Computed values

compound, space group, case, functional, remark, result, observed
Pt2Si, P63/mmc, at 20 GPa, rSCAN, -, atomic volume 14 Å³ per atom, Pt2Si (I4/mmm) at ambient pressure: volume = 15.49 Å³/atom (diffraction)
simple cubic Ge, Pm-3m, -, LDA, doubtful, D(E) averaged from about 0.2 eV below to about 0.2 eV above E_F 0.452 states/eV per atom; Fermi velocity averaged over the Fermi surface 14.41 10⁵ m/s, -
GaAlN2, P3m1, -, r2SCAN, -, enthalpy of formation -1.2 eV/atom, -
CdMg2Sb2, P-3m1, -, WC, -, enthalpy of formation -0.2 eV/atom, -
InGaAlSb3, P3m1, +0.75% uniaxial strain along [1-100], PBE, -, theoretical energy band gap 0.0 eV, -
CdHg2Te3, C222, -, PBEsol, -, atomic volume 35 Å³ per atom, -
fluorite-type NiSi2, -, -, LAK, -, atomic volume 13 Å³ per atom, volume = 13.17 Å³/atom (diffraction)
omeiite (OsAs2), Pnnm, -, r2SCAN, -, theoretical lowest direct bandgap 1.062 eV, -
W2Se3Te, P3m1, -, rev-vdW-DF2, -, theoretical energy band gap 0.8 eV, -
KNbCl6, F-43m, -, SevenNet-l3i5+D3(BJ) (machine-learned potential), -, frequency of the lowest Γ-point optical mode (negative values denote imaginary frequencies) -27.49 cm⁻¹, -
GeSi5, I-4m2, -, GFN1-xTB (tight binding), -, G_H 44.10 GPa; Young's modulus E in the Hill approximation 112.3 GPa; elastic stiffness c11 148.1 GPa; elastic stiffness c12 38.70 GPa; elastic stiffness c13 61.23 GPa; elastic stiffness c33 124.6 GPa, -
NaFeO2, C2/m, -0.75% biaxial strain in the (001) plane, LAK, -, theoretical energy band gap 1.3 eV, -
FeCoPt6, P4mm, -, PBEsol, -, D(E) averaged from about 0.4 eV below to about 0.4 eV above E_F 1.210 states/eV per atom; maximum local spin moment 3.213 Bohr magnetons, -
MgZrO3, Cm, -3.6% biaxial strain in the (001) plane, r2SCAN, -, lattice constant a 14.53 angstrom; b-axis lattice constant 3.095 angstrom; cell length c 7.906 angstrom; mass per unit volume 4.698 g/cm³; average nearest-neighbour interatomic distance 2.006 angstrom; shortest Zr–neighbor distance in the first coordination shell 1.975 angstrom, -
goethite (HFeO2), -, no spin, PBE, doubtful, energy relative to the ferromagnetically initialized state -109.9 meV per Fe atom, -
Nd2Ni9B6, P6/mmm, -, PBE, -, lattice constant a 5.252 angstrom; cell length c 8.312 angstrom, -
KScSn2O6, Amm2, at 10 GPa, PBE, -, atomic volume 13 Å³ per atom, -
Ta2Nb2MoC5, R-3m, +1% biaxial strain in the (0001) plane, PBE, -, atomic volume 11 Å³ per atom, -
HfTiI8, P2, -, GW (G0W0 from PBE), -, theoretical lowest direct bandgap 2.658 eV, -
HgTe, F-43m, +1.6% uniaxial strain along [001], r2SCAN, -, atomic volume 36 Å³ per atom, unstrained HgTe (F-43m): volume = 33.70 Å³/atom (diffraction)
B1 ZnO, -, -, PBE+D3(BJ), -, atomic volume 10 Å³ per atom, "ZnO (P63mc): volume = 11.90 Å³/atom (298 K, diffraction)"
Ni3Cu3Sn2, R3m, at 4.5 GPa, r2SCAN, -, atomic volume 13 Å³ per atom, -
GaSb3SeTe5, Pm, on the lattice of InSb3SeTe5, HSE06, doubtful: so small a gap may close between the k-points, theoretical energy band gap 0.0 eV, -
InAlAsSb, Ima2, Ima2 order, PET-OMAD-S+D3(BJ) (machine-learned potential), -, energy relative to the Pm ordering -5.579 meV atom⁻¹, -
arsenopyrite (FeAsS), -, -, SevenNet-l3i5 (machine-learned potential), -, atomic volume 14 Å³ per atom, volume = 14.62 Å³/atom (diffraction)
CdHgZn2S4, Cm, -, HSE06@PBE, -, theoretical energy band gap 1.9 eV, -
CoNiGe4, R-3m, -1% uniaxial strain along [0001], PBEsol, -, lattice constant a 3.985 angstrom; cell length c 19.29 angstrom; mass per unit volume 7.664 g/cm³; average nearest-neighbour interatomic distance 2.410 angstrom; shortest Ni–neighbor distance in the first coordination shell 2.445 angstrom; distance from Ni to its farthest first-shell neighbor 2.450 angstrom, -
PbBi5, P-62m, -, PBEsol, doubtful, D(E) averaged from about 0.2 eV below to about 0.2 eV above E_F 0.560 states/eV per atom, -
CrMoO6, P4/mmm, -, PBEsol, -, atomic volume 13 Å³ per atom, -
MnFe2Ni3, P2/m, -, MACE-MPA-0 (machine-learned potential), -, atomic volume 12 Å³ per atom, -
GaAl3N4, P3m1, +1.6% uniaxial strain along [0001], PBEsol, -, theoretical energy band gap 3.0 eV, "Al0.75Ga0.25N (alloy, wurtzite, P63mc): band gap = 5.25 eV (film, 300 K, deep-UV photoluminescence)"
HfZrSe4, P2_1/c, -, optB88-vdW, doubtful: it includes the strain energy of another functional's geometry, enthalpy of formation -1.3 eV/atom, -